Calculated properties

LiAgSbNi3O8 (#160) was studied in PBE+U, where its computed Eg equals 0.0 eV.
PbSnZr2O6 (#123) was studied in DFT-PBE (remark: doubtful), where its effective mass of electrons equals 0.26 m_e.
Within SevenNet-l3i5+D3(BJ) (machine-learned potential), MgZnO2 (#156) (P3m1-ordered, unlike-pair fraction 50%) is found to have an average volume per atom of 12 Å³ per atom.
Within MACE-MPA-0 (machine-learned potential), ScInO3 (#12) is found to have a minimum optical phonon frequency ω_min at the Γ point (imaginary modes negative) of 46.39 1/cm.
Within GFN1-xTB (tight binding), Ga3AlP3As (#8) ((010) plane strained biaxially by -1.5%) is found to have an elastic strain energy of 4.264 meV per atom and an average of the two in-plane principal stresses (tension taken as positive) of -2.082 GPa.
Within LAK, Sb2S2Te (#139) (remark: doubtful: it includes the strain energy of another functional's geometry) is found to have a formation energy of 0.1 eV per atom.
Within DFT-HSE06, Ga2AsSb (#115) (using the In2AsSb cell parameters) is found to have a computed Eg of 0.0 eV. Experiment gives unstrained GaAs0.5Sb0.5 (alloy, F-43m) a band gap of 0.81 eV.
KScCuO3 (#44) was studied in SevenNet-0 (machine-learned potential), where its formation energy equals -1.8 eV per atom.
MgCr2Se4 (#227) was studied in DFT-PBE, where its total magnetic moment per atom equals 0.9 μB per atom.
Within rev-vdW-DF2, Al2SbI (#187) (using the Ga2SbI cell parameters) is found to have a mean distance to the closest neighbouring atom of 2.835 Å and an avg. 1NN shell distance (Al site) of 2.812 Å.
Within DFT-r2SCAN, Pd8Pb3Si (#187) is found to have an electronic density of states near the Fermi level (within about 0.4 eV) of 0.445 states/eV per atom.
InGa2Al3Sb6 (#6) was studied in DFT-PBEsol, where its computed Eg^dir equals 0.467 eV.
Within DFT (LDA), SrAu5 (#191) (under uniaxial strain of +1.5% in the [0001] direction, other dimensions fixed) (remark: without LO-TO splitting) is found to have an ω_max(Γ) of 203 1/cm.
PtCuAl (#216) was studied in DFT (LDA), where its minimum optical phonon frequency ω_min at the Γ point (imaginary modes negative) equals 193.0 1/cm.
RbO4Cl (#216) ((001) plane strained biaxially by +1.2%) was studied in DFT-PBE, where its average volume per atom equals 20 Å³ per atom. In the lab, unstrained RbO4Cl (F-43m) shows a volume of 18.65 Å³/atom (diffraction).
Within TPSS, rock-salt EuS (-0.8% [111] uniaxial strain) (remark: doubtful) is found to have an electronic density of states near the Fermi level (within about 0.2 eV) of 0.829 states/eV per atom and a DOS spin polarization near EF of 83.45 %.